First-principles data

| formula | space group | system | theory | remark | result | experiment |
|---|---|---|---|---|---|---|
| BaTiO3 (BTO) | C2221 | - | PBEsol | - | calculated band gap 2.14 eV | BaTiO3 (P4mm): band gap = 3.3 eV (n-type) |
| Sr2ZrSnO6 | P4/mmm | - | rigid-ion Morse (force field) | - | energy relative to the Amm2 structure 0.00 meV/atom | - |
| L10 iron platinum | - | at p = 10 GPa | WC | - | density of states within about 0.2 eV of the Fermi level 0.638 states/eV per atom; mean Fermi velocity 5.236 10⁵ m/s; spin polarisation near the Fermi level -36.59 %; largest spin moment on one atom 2.928 μB | FePt (P4/mmm): ordered moment = 2.8 μB (for Fe, by neutron diffraction, on a bulk sample) |
| LiZnPS4 | I-4 | - | PBEsol | - | volume 20.8 Å³/atom | volume = 20.96 Å³/atom (diffraction) |
| NbN | Fm-3m | on the lattice of HfN | PET-OMat-S (machine-learned potential) | - | longitudinal speed of sound in a polycrystal 6.630 km/s; transverse speed of sound in a polycrystal 3.213 km/s; elastic Debye temperature 474.2 K | unstrained NbN (Fm-3m): Debye temperature = 363 K (calorimetric, heat capacity); unstrained NbN (hexagonal epsilon-NbN, P63/mmc): longitudinal speed of sound = 8.77 km/s (ceramic, 300 K, ultrasonic interferometry), transverse speed of sound = 4.91 km/s (ceramic, 300 K, ultrasonic interferometry) |
| RuNbO4 | Cmmm | - | r2SCAN+rVV10 | - | magnetic moment 0.21 μB/atom | - |
| CsAlHf2S5O | Amm2 | - | SevenNet-l3i5 (machine-learned potential) | - | shear modulus (Hill average) 30.37 GPa; Young's modulus (Hill average) 78.06 GPa; Poisson's ratio (Hill average) 0.285; longitudinal speed of sound in a polycrystal 4.571 km/s; transverse speed of sound in a polycrystal 2.505 km/s; elastic Debye temperature 289.1 K | - |
| RuRh | P2/m | (010) in-plane biaxial strain of +0.75% | PBE | - | longest distance from Rh to its first shell of neighbours 2.778 Å; strain normal to the (010) plane -0.473 % | - |
| Sc3GaO6 | R3 | - | SevenNet-0 (machine-learned potential) | - | volume 11.5 Å³/atom | - |
| Si2CGe | Cm | +1% uniaxial strain along [100] | LDA | - | calculated band gap 0.00 eV | - |
| SiGe | Cm | - | GFN1-xTB (tight binding) | - | volume 23.1 Å³/atom | - |
| Na2HPO4 (disodium phosphate) | P21 | - | r2SCAN | - | lattice constant a 5.368 Å; lattice constant b 6.817 Å; lattice constant c 5.432 Å; density 2.639 g/cm³; mean distance to the nearest neighbour 1.589 Å; β of the conventional cell 116.0 ° | Na2HPO4 (nahpoite, P21/m): density = 2.58 g/cm³ (X-ray density from cell) |
| InSbOF5 | C2/m | [001], [010] shear strain component = +4.5% | PBEsol | doubtful | hole mass (harmonic mean over directions) 2.187 m_e | - |
| IrCuAl2 | P4/mmm | - | PBE | - | density of states within about 0.2 eV of the Fermi level 0.283 states/eV per atom; mean Fermi velocity 6.654 10⁵ m/s | - |
| Sn4S7Se | Cm | +1% uniaxial deformation along [001] | PBE+D3(BJ) | - | energy relative to the unstrained cell 0.749 meV/atom; uniaxial stress, positive in tension 1.076 GPa | - |
| HfNbTi2O8 | Cmm2 | - | MS2 | - | largest spin moment on one atom 0.404 μB | - |
| Ti3Ta2Nb3C4 | P3m1 | - | r2SCAN | - | volume 13.6 Å³/atom | - |
| MgGa3 | Pm-3m | - | MACE-MPA-0 (machine-learned potential) | - | shear modulus (Hill average) 10.75 GPa; Young's modulus (Hill average) 29.93 GPa; elastic constant C11 60.50 GPa; elastic constant C12 39.60 GPa; elastic constant C44 10.95 GPa; Poisson's ratio (Hill average) 0.393 | - |
| TaSiC2 | P3m1 | - | PBE | - | volume 12.4 Å³/atom | - |
| PtCoNi6 | P4/mmm | - | LAK | - | density of states within about 0.2 eV of the Fermi level 0.932 states/eV per atom; spin polarisation near the Fermi level -68.72 %; largest spin moment on one atom 2.071 μB | - |
| cubic silver tantalate | - | - | r2SCAN | - | electron effective mass 0.36 m_e | - |
| Li2Ag3FeF8 | R-3m | - | PBE+U | - | magnetic moment 0.36 μB/atom | - |
| Cd5S3Se2 | Cm | (001) in-plane biaxial strain of +1.5% | r2SCAN | - | calculated band gap 1.17 eV | - |
| Al2SbAs | P3m1 | - | PET-OMat-S (machine-learned potential) | - | formation energy -0.27 eV/atom | - |